First-principles data

Crystal  Symmetry  Case  Functional  Result  expt.
orthorhombic Co<sub>2</sub>TaB<sub>4</sub>  #71  -  BEEF-vdW  enthalpy of formation -0.51 eV atom⁻¹  -
AgIn2NiBiSb  C2  at 2 GPa  HSE06 hybrid DFT  mean atomic volume 21.4 Å^3/atom  -
trigonal SnB<sub>2</sub>O<sub>3</sub>Br<sub>2</sub>  #157  -  vdW-DF2  lowest Γ-point phonon frequency excluding acoustic modes (imaginary reported as negative) -116.7 cm^-1  -
rhombohedral AgNO<sub>3</sub>  #161  -  DFT (PBEsol)  mean atomic volume 12.7 Å^3/atom  AgNO3 (Pbca): volume = 12.97 Å³/atom (diffraction)